Calculated properties

| Compound | Symmetry | Case | Method | Remark | Result | expt. |
|---|---|---|---|---|---|---|
| Cd₄MnSe₄Te | I4̄ | - | r²SCAN+rVV10 | - | maximum local spin moment 4.486 Bohr magnetons | - |
| Mo2Ir3Co3 | Amm2 | - | r2SCAN meta-GGA | - | density of states within about 0.4 eV of the Fermi energy 0.608 states/eV per atom; degree of spin polarisation around EF -10.31 %; maximum local spin moment 1.479 Bohr magnetons | - |
| CaWO4 | I41/a | Te substituting for Ca, 1 in 8 | GGA-PBEsol | doubtful: two programs disagree under PBEsol | substitution energy 8.61 eV | - |
| (101)-oriented Ca₂Pd₃ surface | P4/mbm | 10.7 Å film | r2SCAN meta-GGA | - | E_surf 0.97 J m-2 | - |
| Hf3VN4 | R-3m | - | PBEsol+DMFT | - | maximum PM-phase persistent d-shell moment 0.661 Bohr magnetons; largest instantaneous d-shell magnetic moment 1.853 Bohr magnetons | - |
| In4AsSb3 | C2/m | (010) surface, 4.2 Å film | r2SCAN meta-GGA | - | E_surf 0.37 J m-2 | - |
| InGaB₂As₄ | P1 | - | GGA-PBEsol | doubtful: it relaxed to a cell whose proportions differ from the given one's by over 8% | vt (polycrystal) 3.184 km/s; θD from elastic constants 395.9 K | - |
| GaBNP | - | nanosheet | GGA-PBEsol | - | conduction band minimum below the vacuum level 4.09 eV | - |
| Sr₂Ag₂AsSb | Amm2 | - | optB88-vdW | - | density of states within about 0.4 eV of the Fermi energy 0.065 states/eV per atom | - |
| Ti₄CoPd | P4/mmm | neutral titanium monovacancy (V_{Ti}) (13-fold site), 24-atom cell | r2SCAN meta-GGA | - | density of states within about 0.4 eV of the Fermi energy 0.787 states/eV per atom; degree of spin polarisation around EF 0.19 %; net magnetic moment of the simulation cell (spin only) 6.052 Bohr magnetons; maximum local spin moment 1.225 Bohr magnetons | - |
| Ti₆CoNi₂Pd₃ | Cmmm | - | optB86b-vdW | - | density of states within about 0.4 eV of the Fermi energy 1.252 states/eV per atom | - |
| Zr2ZnGa3 | R-3m | Ti substituting for Zr, 1 in 8 | r²SCAN+SOC | - | density of states within about 0.4 eV of the Fermi energy 0.450 states/eV per atom | - |
| Zr4N3 | C2/m | neutral N vacancy (site 2 of 2), 42-atom cell | HISS | - | density of states within about 0.4 eV of the Fermi energy 0.328 states/eV per atom | - |
| (100)-oriented V₄Rh₅ surface | I4/mmm | 8.0 Å film | HSE06 hybrid DFT | - | calculated bandgap energy 0.00 eV | - |
| CdHg₆SeTe₂S₄ | Cm | - | CAM-B3LYP | - | atomic volume 29.1 Å^3/atom | - |
| Hf₂CrN₃ | Immm | - | r2SCAN meta-GGA | - | atomic volume 10.9 Å^3/atom | - |
| mercury sulfide | Pmmn | - | Stillinger-Weber (force field) | - | atomic volume 28.9 Å^3/atom | HgS (F-43m): volume = 25.05 Å³/atom (diffraction) |
| Sn₂Si₆C₅Ge₃ | Pm | neutral germanium on the tin site (Ge_{Sn}) (next to 3 C and 1 Ge), 32-atom cell | mBEEF | - | density of states within about 0.4 eV of the Fermi energy 0.149 states/eV per atom | - |
| MnSnS₄ | P2/m | nanosheet, 2 layers | PBEsol+DMFT | - | maximum PM-phase persistent d-shell moment 3.133 Bohr magnetons; largest instantaneous d-shell magnetic moment 3.370 Bohr magnetons | - |
| BeAg2Cl4 | I-42m | - | r2SCAN meta-GGA | doubtful | directionally averaged hole effective mass (harmonic mean) 1.693 m₀ | - |
| ordered Ba₀.₇₅Ca₀.₂₅Se | Cmmm | arsenic-for-selenium substitution (As_{Se}) (next to 5 Ba and 1 Ca), 1 in 16 | DSH | doubtful | calculated largest gap near EF 1.538 eV | - |
| KNa₂P | Pmmn | neutral phosphorus self-interstitial (Pᵢ), 32-atom cell | PBEsol0 | - | calculated largest gap near EF 1.303 eV; calculated E_LUMO − E_HOMO 1.303 eV; net magnetic moment of the simulation cell (spin only) 1 Bohr magnetons; maximum local spin moment 0.209 Bohr magnetons | - |
| MgCr₄S₈ | R3̄m | iron-for-chromium substitution (Fe_{Cr}) (site 2 of 2), 1 in 8 | mBEEF | doubtful: it includes the strain energy of another functional's geometry | substitution energy 1.12 eV | - |
| β-bismuth niobate | - | molybdenum-for-bismuth substitution (Mo_{Bi}) (6-fold site), 1 in 4 | r²SCAN+D3(BJ)-ATM | - | substitution energy -0.08 eV | - |
| (010)-oriented SnGe₅ surface | P2₁/m | 8.2 Å film, hydrogen-capped | rev-vdW-DF2 | - | calculated bandgap energy 0.67 eV | - |
| PtCu2 | P-3m1 | - | r2SCAN meta-GGA | - | a 2.684 Å; lattice parameter c 12.54 Å; calculated density 13.69 g/cm3; mean NN distance 2.574 Å; minimum atomic pair distance r_min 2.501 Å | - |
| Sr3Cu4As4 | P-3m1 | La substituting for Sr (site 2 of 2), 1 in 9 | r²SCAN+rVV10 | - | substitution energy -0.86 eV | - |
| ZrTaSe₂Te₂ | P3̄m1 | neutral tantalum on the tellurium site (Ta_{Te}), 24-atom cell, from the pure elements | HSE06+D3(BJ) | doubtful: it includes the strain energy of another functional's geometry | formation energy 3.60 eV | - |
| (110)-oriented Lu₂Zr₂O₇ surface | C2/m | 5.4 Å film | GGA-PBEsol | - | ionization energy 6.54 eV | - |
| CdZn₅Se₃Te₃ | Cm | phosphorus-for-selenium substitution (P_{Se}) (site 2 of 3), 1 in 9 | r2SCAN meta-GGA | - | a 15.70 Å; unit-cell edge length b 4.193 Å; lattice parameter c 9.969 Å; average bond length at the dopant site (4 nearest neighbors) 2.387 Å; relative change in volume per atom -0.763 % | - |
| BaPdGeSi₂ | I4mm | - | GGA-PBEsol | - | ΔHf -0.60 eV atom⁻¹ | - |
| (100)-oriented LaAuO₃ surface | P2₁/m | 7.6 Å film | GGA-PBEsol | - | ionization energy 4.22 eV | - |